{"compound": "ScHfZr2", "space_group": "P4/mmm", "system": "neutral Zr-on-Hf antisite, 32-atom cell", "method": "GGA-PBEsol", "electronic density of states near the Fermi level (within about 0.4 eV) [states/eV per atom]": 1.381}
{"compound": "MgAuIn", "space_group": "F-43m", "system": "(110)-oriented surface, d_slab = 9.1 Å", "method": "HSE06 hybrid DFT", "electron work function [eV]": 4.1}
{"compound": "ScNi4Cu", "space_group": "F-43m", "method": "optB88-vdW", "electronic density of states near the Fermi level (within about 0.4 eV) [states/eV per atom]": 0.955}
{"compound": "Cs2NiBr5", "space_group": "I4mm", "system": "(100)-oriented surface, d_slab = 15.0 Å", "method": "HISS", "remark": "doubtful: it includes the strain energy of another functional's geometry", "surface formation energy [J m-2]": 0.1}
{"compound": "BaAgSbSe3", "space_group": "P2_1/m", "method": "r2SCAN meta-GGA", "remark": "without LO-TO splitting", "highest-frequency Γ mode without LO–TO splitting [cm-1]": 170}
{"compound": "HfZr4CN4", "space_group": "Imm2", "system": "(010)-oriented surface, d_slab = 9.1 Å", "method": "r2SCAN+SOC", "electronic density of states near the Fermi level (within about 0.2 eV) [states/eV per atom]": 0.309}
{"compound": "CsCdAs", "space_group": "P4/nmm", "system": "(100)-oriented surface, d_slab = 6.9 Å", "method": "r2SCAN+rVV10", "calculated Eg (direct) [eV]": 0.667}
{"compound": "Cs2RbScF6", "system": "slab model of the (110) surface, roughly 13 angstroms thick, using the ordered phase's crystallographic axes, outermost fluorine atoms replaced by chlorine", "method": "HISS+SOC", "IP [eV]": 7.3}
{"compound": "Ag2In2Sn", "space_group": "P4/mbm", "system": "(100)-oriented surface, d_slab = 12.3 Å", "method": "HSE06 hybrid DFT", "remark": "doubtful: it includes the strain energy of another functional's geometry", "surface formation energy [J m-2]": 0.4}
{"compound": "Y2Pt2Bi", "space_group": "P4/mbm", "method": "r2SCAN+SOC", "remark": "doubtful: it includes the strain energy of another functional's geometry", "E_f [eV atom⁻¹]": -1.1}
{"compound": "tetragonal KNbO3", "system": "point defect Ge_{Nb}, 1 in every 8 substituted", "method": "r2SCAN meta-GGA", "substitution energy E_sub [eV]": 6.9}
{"compound": "MgSn2O3", "space_group": "Pmm2", "system": "2D sheet, number of layers: 1", "method": "HSE06+D3", "remark": "doubtful", "IP [eV]": 4.8}
{"compound": "Y2NiGe", "space_group": "P2_1/m", "method": "r2SCAN+rVV10", "mean atomic volume [Å³ per atom]": 21}
{"compound": "Mg2Y3Al", "space_group": "P-3m1", "method": "r2SCAN+D3(BJ)-ATM", "electronic density of states near the Fermi level (within about 0.4 eV) [states/eV per atom]": 0.792}
{"compound": "CdTaNbO6", "space_group": "Cm", "method": "MACE-MPA-0 (machine-learned potential)", "B0 [GPa]": 102}
{"compound": "InSb2S4F", "system": "2D sheet", "method": "HISS", "IP [eV]": 6.7}
{"compound": "SnSi", "space_group": "P2_1", "method": "HSE06 hybrid DFT", "median optical transition energy [eV]": 2.765, "enthalpy of mixing ΔH_mix with respect to pure P43212 silicon and P43212 tin [meV atom⁻¹]": 124.5}
{"compound": "Ti2RuAl3", "space_group": "P6_3/mmc", "method": "GGA-PBEsol", "mean atomic volume [Å³ per atom]": 15}
{"compound": "pyrite-type RuO2", "system": "point defect N_{O}, 1 in every 32 substituted", "method": "r2SCAN meta-GGA", "lattice parameter along the a axis [Å]": 4.840, "average distance from the dopant site to its 3 nearest neighbors [Å]": 1.920, "relative change in volume per atom [%]": 0.112}
{"compound": "stannite Ag2CdSnS4", "system": "point defect P_{S}, 1 in every 16 substituted", "method": "PET-OMat-S (machine-learned potential)", "substitution energy E_sub [eV]": 1.3}
{"compound": "LaIrPtSi2", "space_group": "P4/nmm", "method": "mBEEF", "electronic density of states near the Fermi level (within about 0.2 eV) [states/eV per atom]": 0.306}
{"compound": "HfO2", "space_group": "Pca21", "system": "Br substituting for O (3-fold site), 1 in 16", "method": "GGA-PBEsol", "calculated maximum gap around the Fermi energy [eV]": 3.388, "calculated energy gap between occupied and unoccupied states [eV]": 0.027, "experimental value": "undoped HfO2 (monoclinic, P21/c): band gap = 5.54 eV (single crystal, optical measurement quoted from earlier work)"}
{"compound": "CrGaAl2", "space_group": "I4/mmm", "system": "point defect Al_{Ga}^×, cell size N_atoms = 32", "method": "HISS", "electronic density of states near the Fermi level (within about 0.4 eV) [states/eV per atom]": 0.212, "M_tot per cell [μB]": 0.040, "maximum local spin moment [μB]": 3.538}
{"compound": "SrPdRhGe2", "space_group": "I-4m2", "method": "DFT-LDA", "electronic density of states near the Fermi level (within about 0.4 eV) [states/eV per atom]": 0.619}